With PBE, we obtain for MnSb2W (P-3m1, #164) (at 1.5 GPa) a maximum spin magnetic moment on a single atom of 2.915 μ_B.
Calculations on Si6Ta2V (C222, #21) (-1.5% (001) biaxial strain) with PBE yield a cell length a of 4.646 Å, a cell parameter along the b axis of 8.151 Å, a lattice parameter c of 6.568 Å, a crystal density of 7.762 g/cm3, a ⟨d_NN⟩ of 2.536 Å and a shortest Si nearest-neighbour distance of 2.515 Å.
As measured, YF3 (Pnma) has a volume of 11.96 Å³/atom (diffraction). With PBE, we obtain for YF3 (Pm-3m) a volume per atom of 20.8 Å³/atom.
Calculations on AlB2N3 (Cm) with PET-OMat-S (machine-learned potential) (remark: doubtful: it includes the strain energy of another functional's geometry) yield a ΔE_f of -0.91 eV/atom.
With PBE, we obtain for Ga4P2AsSb (Amm2) (on the lattice of In4P2AsSb) a ⟨d_NN⟩ of 2.632 Å and an average distance from the Ga site to its 4 nearest neighbors of 2.681 Å.
With WC, we obtain for TaSi3C4 (P3m1) (-3% uniaxial strain along [11-20]) a DOS within ~0.4 eV of E_F of 0.159 states/eV per atom.
Calculations on NbSe2Te2W (P3m1, #156) (+3.6% [1-100] uniaxial strain) with rev-vdW-DF2 yield a DOS within ~0.2 eV of E_F of 0.568 states/eV per atom, an energy relative to the unstrained structure of 11.02 meV/atom and a uniaxial normal stress (compression negative) of 4.234 GPa.
With r2SCAN+D4, we obtain for As2CdSrZn (P3m1, #156) (+2% (0001) biaxial strain) (remark: without LO-TO splitting) a highest phonon wavenumber at q = 0 (without LO–TO splitting) of 182 cm-1.
With r²SCAN, we obtain for AsGa6Sb5 (Cm, #8) a ΔE_f of -0.25 eV/atom.
With MS2, we obtain for Ga2Se2Te (R3m, #160) (at the lattice parameters of Sb2Se2Te) (remark: doubtful) a DOS within ~0.2 eV of E_F of 0.342 states/eV per atom.
Calculations on RuGe (Pm-3m) (+2.4% uniaxial strain along [001]) with PBEsol yield a lowest zone-center optical phonon frequency (negative if imaginary) of 162.9 cm-1.
In the lab, MnO4W (P2/c) shows an ordered moment of 4.6 μB (for Mn, at a low temperature, by neutron powder diffraction, on a polycrystal). With PBE, we obtain for wolframite-type MnO4W ((100) plane strained biaxially by +4.5%, remaining dimensions unchanged) a maximum spin magnetic moment on a single atom of 4.534 μ_B.
Calculations on Na2O2Pb (C2/c, #15) with PBE+rVV10L yield a conduction-band effective mass of 0.78 mₑ.
Calculations on CMo2N3Ti2 (P3m1, #156) with MACE-MPA-0 (machine-learned potential) yield a lowest zone-center optical phonon frequency (negative if imaginary) of 68.43 cm-1.
Calculations on Hg2MgSTe2 (Imm2, #44) (+1% [100] uniaxial strain) with PBEsol yield a calculated bandgap energy of 0.00 eV.
Calculations on O6Si2Zr (C222, #21) (-1% [100] uniaxial strain) with PET-OMAD-S (machine-learned potential) yield a volume per atom of 17.1 Å³/atom.